Calculated properties

1. ZrSeTe, ultrathin sheet: PBEsol ⟨d<sub>NN</sub>⟩ 2.739 Å, thickness between the outermost atoms 3.381 Å, a-axis length 3.813 Å, ⟨d<sub>NN</sub>⟩ (Zr site, 6-fold coordination) 2.780 Å
2. Mo<sub>2</sub>AlC MAX phase, at 3 GPa: PBE a-axis length 3.007 Å, cell parameter along the c axis 13.44 Å, ρ 7.286 g/cm³, ⟨d<sub>NN</sub>⟩ 2.276 Å, ⟨d<sub>NN</sub>⟩ (Mo site, 3-fold coordination) 2.112 Å
3. ordered Mg<sub>0.5</sub>Zn<sub>0.5</sub>S (R3m): PBE calculated lowest direct bandgap 2.366 eV
4. Nb6BiSb (Pm-3), +1.5% shear strain between [001] and [110]: r2SCAN electronic DOS in a window of about ±0.2 eV centered on the Fermi energy 0.416 states/eV per atom, total energy per atom referenced to zero strain 0.905 meV atom⁻¹, shearing stress 1.016 GPa
5. Cd<sub>8</sub>S<sub>4</sub>Se<sub>3</sub>Te (Pm), +2% axial strain along [001] at fixed cross-section: Stillinger-Weber (force field) total energy per atom referenced to zero strain 3.443 meV atom⁻¹, uniaxial stress (+ tensile, − compressive) 2.034 GPa
6. CrTiCN (Cm), +2.4% (001) biaxial strain: WC net magnetic moment μ 0.00 μ_B/atom
7. MoSeTe (P-6m2), -2% (0001) biaxial strain: rSCAN calculated band gap 0.56 eV
8. BiSbS<sub>3</sub>, ultrathin sheet: PBE hole conductivity effective mass (directional harmonic mean) 0.657 m_e
9. ordered Sb<sub>2</sub>S<sub>1.5</sub>Se<sub>1.5</sub> (P2<sub>1</sub>/m), +0.5% (001) biaxial strain: PBE+D3(BJ) calculated band gap 0.77 eV; vs expt.: Sb2S1.5Se1.5 (alloy, Pnma): band gap 1.33 eV (nanostructure, optical absorption)
10. ordered ZnS<sub>0.25</sub>Se<sub>0.75</sub> (Cm): Stillinger-Weber (force field) volume 22.1 Å3/atom
11. Se (Pm-3m), +2.4% biaxial strain in the (001) plane: PBEsol (remark: doubtful) average Fermi velocity 15.31 10⁵ m/s, total energy per atom referenced to zero strain 13.49 meV atom⁻¹
12. Ag<sub>2</sub>F<sub>3</sub> (R-3c): revPBE calculated band gap 0.00 eV
13. Gd<sub>2</sub>OsC<sub>4</sub> (Ibam): PBE+U net magnetic moment μ 2.01 μ_B/atom
14. La2Cl3Br3 (Pm): PBEsol a-axis length 7.470 Å, unit-cell parameter b 4.376 Å, cell parameter along the c axis 7.734 Å, ρ 4.647 g/cm³, ⟨d<sub>NN</sub>⟩ 2.968 Å, β (conventional cell) 118.1 deg
15. Ti3InO6 (R3): SevenNet-l3i5 (machine-learned potential) formation energy per atom -2.52 eV atom⁻¹
16. Ni<sub>3</sub>Cu<sub>3</sub>Sn<sub>2</sub> (Pm): MACE-MPA-0 (machine-learned potential) bulk modulus K 131 GPa
17. Ga<sub>2</sub>Al<sub>2</sub>AsP<sub>3</sub> (Fmm2): HSE06@PBE calculated lowest direct bandgap 2.247 eV
18. ordered CdSe<sub>0.5</sub>S<sub>0.5</sub> (P-4m2), +1.5% biaxial strain parallel to (001), zero out-of-plane strain: HSEsol calculated band gap 1.49 eV
19. Mg<sub>2</sub>CdZnO<sub>4</sub> (P4/mmm), -1% strain applied along the [110] axis: PBE total energy per atom referenced to zero strain 0.764 meV atom⁻¹, uniaxial stress (+ tensile, − compressive) -2.064 GPa
20. TiZrO4 (Cmmm): HSE06 calculated band gap 3.65 eV; vs expt.: TiZrO4 (alloy, Pbcn): band gap 3.65 eV (diffuse reflectance at room temperature)
21. MoReS<sub>4</sub> (P-6m2), lattice parameters set to MoReSe<sub>4</sub> values: LDA electronic DOS in a window of about ±0.2 eV centered on the Fermi energy 0.521 states/eV per atom
22. Ag<sub>3</sub>Zn<sub>3</sub>AlSn (Pm): SevenNet-0 (machine-learned potential) bulk modulus K 66 GPa
23. ordered Sn<sub>0.5</sub>Ge<sub>0.5</sub> (P-6m2), +1% (11-20) biaxial strain: PBEsol relative change in the (11-20) interplanar spacing -0.565 %
24. VTaSe<sub>4</sub> (P-6m2), +1.6% (0001) biaxial strain: LDA (VWN) net magnetic moment μ 0.13 μ_B/atom